DFT results

compound  symmetry  system  experiment  functional  remark  result
tetragonal Ga<sub>4</sub>Zn<sub>3</sub>PtLa<sub>2</sub>  No. 115  neutral missing zinc atom (5-fold site), 40-atom supercell, referenced to the pure elements  -  HSE06  doubtful: it includes the strain energy of another functional's geometry  formation energy E<sub>f</sub> 1.17 eV
cubic MoV<sub>2</sub>Ti  No. 225  (110) surface, 8.6 Å slab  -  v2-sregTM  -  WF 4.63 eV
Mg15Co  P-6m2  Zn substituting for Mg (site 5 of 5), 1 in 45  -  LDA  doubtful: it includes the strain energy of another functional's geometry  substitution energy 0.12 eV
InNbO3  R-3  sheet, 4 layers  -  HSE12  -  calculated VBM–CBM gap 1.36 eV
cubic ZnCuNiZr  No. 216  platinum atom occupying a nickel lattice site, on 1 of 8 sublattice sites  -  r2SCAN  -  substitution energy -1.11 eV
trigonal Hf<sub>3</sub>Sc<sub>2</sub>N<sub>4</sub>  No. 164  bismuth atom occupying a hafnium lattice site (3-fold site), on 1 of 12 sublattice sites  -  PBEsol  -  density of electronic states g(E) within roughly 0.4 eV on either side of the Fermi level 0.294 states/eV per atom
orthorhombic MgSiN<sub>2</sub>  -  cobalt atom occupying a silicon lattice site, on 1 of 8 sublattice sites  undoped MgSiN2 (wurtzite-type superstructure, orthorhombic, Pna21): band gap = 5.6 eV (powder, X-ray absorption and emission spectroscopy)  HSE06  -  calculated maximum bandgap in the neighbourhood of the Fermi energy 2.482 eV; calculated E<sub>LUMO</sub> − E<sub>HOMO</sub> 2.482 eV; total magnetic moment per cell 5 Bohr magnetons; maximum atom-resolved spin moment 3.058 Bohr magnetons
orthorhombic VMgO<sub>3</sub>  No. 63  (010) surface, 10.1 Å slab  -  HSE06  -  mean nearest-neighbour distance 1.807 Å; film thickness t from the outermost nuclear positions 9.668 Å; closest atom–atom distance 1.576 Å
Au8In  C2/m  neutral C interstitial, 27-atom cell  -  PBEsol  -  largest displacement magnitude among host-lattice atoms 0.147 Å
La2Pd3AuGa4  P-4m2  neutral Ga vacancy (site 2 of 3), 30-atom cell, from the pure elements  -  r2SCAN  -  formation energy E<sub>f</sub> 1.68 eV
orthorhombic Al<sub>2</sub>CuPd<sub>2</sub>Y<sub>3</sub>Mg  No. 38  -  -  PBEsol  -  density of electronic states g(E) within roughly 0.2 eV on either side of the Fermi level 0.633 states/eV per atom
Ti9Zn3C2N  P-3m1  -  -  HISS  -  density of electronic states g(E) within roughly 0.4 eV on either side of the Fermi level 0.437 states/eV per atom